Calculated properties

[r2SCAN] NaFeAs2O6 in R3, #146 (remark: not the ground state): volume = 12.3 Å³/atom
[r2SCAN] NaSrHfBiO6 in F-43m, #216: volume = 13.9 Å³/atom
[MACE-MPA-0 (machine-learned potential)] ordered Cd0.5Zn0.5Te in P3m1, #156: volume = 33.2 Å³/atom
[r2SCAN] Ba2CaNbS6 in C2/m, #12: volume = 25.9 Å³/atom
[EAM (force field)] Fe3Co3Cu4 in P3m1: volume = 11.7 Å³/atom
[r²SCAN+rVV10] SbOBr in P4/nmm, +4.5% biaxial strain in the (001) plane: volume = 20.4 Å³/atom
[MACE-MPA-0 (machine-learned potential)] FeRuPt4Ni4 in P4mm, #99, +0.75% (110) biaxial strain: volume = 13.5 Å³/atom
[GFN1-xTB (tight binding)] Ru: volume = 14.1 Å³/atom; vs expt.: volume = 13.55 Å³/atom (diffraction)
[PBEsol] La3Ru2Zn4 in C2/m, #12: volume = 21.1 Å³/atom
[PBEsol] LaFeIrAsP in C222, #21: volume = 17.3 Å³/atom
[PET-OMat-S+D3(BJ) (machine-learned potential)] GaBr2I in C2/m, #12: volume = 37.4 Å³/atom
[PBEsol] Ba2ScBiTi2O9 in Cmmm, #65: volume = 12.7 Å³/atom
[PBEsol+D3] La2AsN in P4/mmm, #123, +1.2% axial strain in the [110] direction: volume = 23.6 Å³/atom
[PBEsol] Pd4AuCuSn2 in Pmmm, #47, -3% (001) biaxial strain: volume = 15.5 Å³/atom
[r2SCAN] In2Ga3Al2P7 in R3m, #160, -1.5% axial strain in the [1-100] direction: volume = 21.6 Å³/atom
[PET-OMAD-S (machine-learned potential)] ordered RhIn0.25Al0.75 in P4/mmm, #123, -1% (001) biaxial strain: volume = 13.9 Å³/atom
[HISS] AgAuTl2Te8 in P-1: volume = 32.0 Å³/atom
[PBEsol] ordered BaCaZnAs0.5P0.5Bi in Cm, #8, pressurized to 1.5 GPa: volume = 27.5 Å³/atom
[PBEsol] Li2PbSnS2Se2 in P2, #3, +0.75% (001) biaxial strain: volume = 23.3 Å³/atom
[SevenNet-0 (machine-learned potential)] VMo3 in Fm-3m: volume = 15.2 Å³/atom
[PBEsol] Ni7Ge2Si2 in P3m1, #156, pressurized to 9 GPa: volume = 11.1 Å³/atom
[AM05] Si: volume = 20.1 Å³/atom; vs expt.: volume = 20.02 Å³/atom (298 K, diffraction)
[r2SCAN] Ba2Ag2Zn4GaPb in C2, #5, -2.4% axial strain in the [010] direction: volume = 23.8 Å³/atom
[r2SCAN] AlB2-type TiB2, +2.4% axial strain in the [11-20] direction: volume = 8.7 Å³/atom; vs expt.: unstrained TiB2 (P6/mmm): volume = 8.59 Å³/atom (diffraction)
[PET-OMat-S (machine-learned potential)] Zn2Y in Fd-3m, #227: volume = 19.3 Å³/atom
[r2SCAN] pyrite PtP2: volume = 15.6 Å³/atom; vs expt.: volume = 15.40 Å³/atom (diffraction)
[rVV10] C2H16Ga9N in P2_1, #4: volume = 14.1 Å³/atom
[HSE06] ordered In0.2Ga0.8P0.2As0.8 in R3m, #160, pressurized to 4 GPa: volume = 22.3 Å³/atom
[HSE06] Mn4GeC2As in P-6m2 (remark: doubtful): volume = 13.3 Å³/atom
[rev-vdW-DF2] HfZrVS6 in P312, #149: volume = 20.4 Å³/atom
[MACE-MPA-0 (machine-learned potential)] Pb5Se5O in C2/m, #12: volume = 28.9 Å³/atom
[PET-OMAD-S+D3(BJ) (machine-learned potential)] ordered Mg0.25Hg0.25Zn0.5Te in Aem2, #39: volume = 29.7 Å³/atom